PBEsol run on orthorhombic FeS2, under 10 GPa pressure finished: volume per atom = 12.4 Å3/atom; vs lab value: FeS2 (Pnnm) at ambient pressure: volume 13.61 Å³/atom (diffraction)
PET-OMAD-S (machine-learned potential) run on w-AlN, under biaxial strain of +1.5% in the (0001) plane finished: volume per atom = 10.7 Å3/atom; vs lab value: unstrained AlN (P63mc): volume 10.43 Å³/atom (diffraction)
MACE-MPA-0+D3(BJ) (machine-learned potential) run on K3AuO [Pm-3m], -0.5% biaxial strain in the (001) plane finished: volume per atom = 27.4 Å3/atom; vs lab value: unstrained K3AuO (Pm-3m): volume 28.78 Å³/atom (diffraction)
PBEsol run on Ag [Fm-3m] finished: volume per atom = 16.6 Å3/atom; vs lab value: volume 16.87 Å³/atom (diffraction)
PBEsol run on Li3NaF4 [Pm-3m] finished: volume per atom = 9.4 Å3/atom
LDA run on Cu3Au-type SnPd3 finished: volume per atom = 15.3 Å3/atom; vs lab value: volume 15.71 Å³/atom (diffraction)
PW91 run on Pt [Fm-3m], -0.8% uniaxial strain along [110] finished: volume per atom = 15.7 Å3/atom; vs lab value: unstrained Pt (Fm-3m): volume 15.08 Å³/atom (diffraction)
PBEsol run on MgCNi3 [Pm-3m] finished: volume per atom = 10.7 Å3/atom
r2SCAN run on C15 V2Ta finished: volume per atom = 15.0 Å3/atom; vs lab value: volume 15.29 Å³/atom (diffraction)
PET-OMAD-S (machine-learned potential) run on AlSc2N3 [P-3m1] finished: volume per atom = 10.2 Å3/atom
r2SCAN run on LiN3 [R-3m] finished: volume per atom = 10.8 Å3/atom
PBEsol run on α-AlLiO2 [R-3m], under 3 GPa pressure finished: volume per atom = 7.9 Å3/atom; vs lab value: AlLiO2 (P41212) at ambient pressure: volume 10.43 Å³/atom (345 K, diffraction)
PBEsol+D3(BJ) run on zinc blende InP [F-43m] finished: volume per atom = 24.6 Å3/atom; vs lab value: volume 25.03 Å³/atom (diffraction)
PBEsol run on fluorite-type ScH2 finished: volume per atom = 8.8 Å3/atom; vs lab value: volume 9.12 Å³/atom (diffraction)
r2SCAN run on SnAgLi2 [F-43m] finished: volume per atom = 17.6 Å3/atom; vs lab value: volume 17.58 Å³/atom (diffraction)
PBEsol run on wurtzite HgS [P63mc] (remark: doubtful) finished: volume per atom = 25.5 Å3/atom; vs lab value: HgS (F-43m): volume 25.05 Å³/atom (diffraction)